DFT results

r2SCAN gives BaPb3O4 (barium lead oxide) (P-62c) an elastic constant C13 of 16.22 GPa, an elastic constant C33 of 106.2 GPa, an elastic constant C44 of 25.76 GPa, a Poisson's ratio (Hill average) of 0.268, a longitudinal speed of sound in a polycrystal of 2.650 km/s and a transverse speed of sound in a polycrystal of 1.491 km/s.
PBEsol predicts that UCoAl4 intermetallic (P-62m) (uniaxial [0001] strain of +2%) has a volume of 16.1 Å³ per atom. When unstrained UCoAl4 (P-62m) is measured, the volume is 16.61 Å³/atom (293 K, diffraction).
SevenNet-l3i5 (machine-learned potential) gives MgIn2HfO6 (magnesium indium hafnium oxide) (R-3) a volume of 12.8 Å³ per atom.
r2SCAN gives a sheet of FeCoPI (+1% biaxial strain in its plane) a density of states within about 0.2 eV of the Fermi level of 0.600 states/eV per atom.
r2SCAN0 gives TiSeS4 (P2/m) (-1.2% biaxial strain in the (100) plane) a calculated band gap of 1.64 eV.
PBEsol predicts that PtIrNi intermetallic (P3m1) has an energy of formation of 0.08 eV per atom.
HSE06 gives monoclinic Cu2SiS3 (Cc) ([100]–[010] shear strain: +3.6%) a calculated smallest direct gap of 2.504 eV, a hole mass (harmonic mean over directions) of 0.765 m_e, an energy relative to the unstrained cell of 2.762 meV/atom and a shear stress of 1.380 GPa. In experiments on unstrained Cu2SiS3 (Cc), the band gap is 2.56 eV (powder).
PBEsol gives ordered MgGa0.5Al1.5O4 (R3m) a shear modulus (Hill average) of 99.68 GPa, a Young's modulus (Hill average) of 254.1 GPa, an elastic constant C11 of 353.3 GPa, an elastic constant C12 of 120.0 GPa and an elastic constant C13 of 95.65 GPa.
HSE06 predicts that Cd5MgSe4Te2 (P3m1) (+1.6% strain along the [11-20] axis, no transverse cell relaxation) has a calculated smallest direct gap of 1.025 eV, an energy relative to the unstrained cell of 1.368 meV/atom and a uniaxial stress, positive in tension of 1.057 GPa.
PBEsol gives Ag7Zn3 intermetallic (C2/m) a volume of 15.8 Å³ per atom.
r2SCAN gives TiNbMo2O6 (titanium niobium molybdenum oxide) (R3) (remark: doubtful) a spin polarisation near the Fermi level of -89.86 %.
r2SCAN predicts that Sc5Bi4Te (scandium bismuth telluride) (Immm) (lattice fixed to that of Sc5Bi4Se) has a mean distance to the nearest neighbour of 2.946 Å and a mean distance from the Te site to its 6 nearest neighbours of 2.964 Å.